Computed values

According to PW91, CrInO3 (#33) (remark: doubtful: it includes the strain energy of another functional's geometry) has a ΔEf of -1.81 eV per atom. According to SevenNet-l3i5 (machine-learned potential), TiGeC2 (P3m1) has a ΔEf of 0.13 eV per atom. At the PBEsol+D3(BJ) level, In2GeSiO7 (#8) (remark: doubtful: it includes the strain energy of another functional's geometry) shows a ΔEf of -2.04 eV per atom. At the MACE-MPA-0 (machine-learned potential) level, Sn2SrPbO6 (#123) shows a ΔEf of -1.92 eV per atom. At the PBE+D3(BJ) level, ordered Sb2S1.5Te1.5 (#10) shows a ΔEf of -0.20 eV per atom. According to SevenNet-l3i5 (machine-learned potential), InCuF4 (#65) has a ΔEf of -1.99 eV per atom. At the PET-OMat-S (machine-learned potential) level, MgAl2CGe (P3m1) shows a ΔEf of 0.13 eV per atom. At the SCAN level, SnSrO3 (#127) (remark: doubtful: it includes the strain energy of another functional's geometry) shows a ΔEf of -2.49 eV per atom. According to SevenNet-l3i5 (machine-learned potential), orthorhombic HgO (remark: doubtful: it includes the strain energy of another functional's geometry) has a ΔEf of -0.26 eV per atom. As measured, it has a formation enthalpy of -0.47 eV/atom (298 K, Kubaschewski thermochemical tables). At the PET-OMat-S+D3(BJ) (machine-learned potential) level, 4H-ZnS (P63mc) (started as P63mc (form 2)) shows a ΔEf of -0.87 eV per atom. As measured, ZnS (F-43m) has a formation enthalpy of -206 kJ/mol (298 K, thermochemical tables). According to PET-MAD-S 1.6 (machine-learned potential), Zn2SeTe (P3m1) has a ΔEf of -0.70 eV per atom. According to r2SCAN, MoHfC (#156) (remark: doubtful: it includes the strain energy of another functional's geometry) has a ΔEf of -0.53 eV per atom. According to rev-vdW-DF2, Ge2Ga2Te5 (#164) has a ΔEf of -0.14 eV per atom. At the PBE level, PdS2 (#164) (remark: doubtful: it includes the strain energy of another functional's geometry) shows a ΔEf of -0.17 eV per atom. In experiments on PdS2 (Pbca), the formation enthalpy is -81.2 kJ/mol (298 K). According to r2SCAN+rVV10, Al7Pt2Nb3 (#69) (remark: doubtful: it includes the strain energy of another functional's geometry) has a ΔEf of -0.39 eV per atom. According to PBE, ordered AuAl1.25Ga0.75 (#215) has a ΔEf of -0.35 eV per atom. At the PBEsol level, ordered PbS0.5Se0.5 (#123) shows a ΔEf of -0.53 eV per atom. At the MACE-MPA-0 (machine-learned potential) level, Sc2MgGeO6 (#14) shows a ΔEf of -2.95 eV per atom. According to PBEsol, YScCo2Ga10 (Pmmm) (remark: doubtful: it includes the strain energy of another functional's geometry) has a ΔEf of -0.49 eV per atom. According to revPBE, AlNb3N4 (#221) (remark: doubtful: it includes the strain energy of another functional's geometry) has a ΔEf of -0.69 eV per atom. According to TPSS, Nb2Ti3HfN6 (#123) (remark: doubtful: it includes the strain energy of another functional's geometry) has a ΔEf of -1.56 eV per atom. According to LDA, LaNbO4 (P-4m2) (remark: doubtful: it includes the strain energy of another functional's geometry) has a ΔEf of -3.24 eV per atom. At the PBE level, NiSi (#59) shows a ΔEf of -0.45 eV per atom. Experiment gives NiSi (Pnma) a formation enthalpy of -20.5 kcal/mol (298 K, listed as formation energy). According to SevenNet-l3i5 (machine-learned potential), Sn2CaBaO6 (#6) has a ΔEf of -2.13 eV per atom.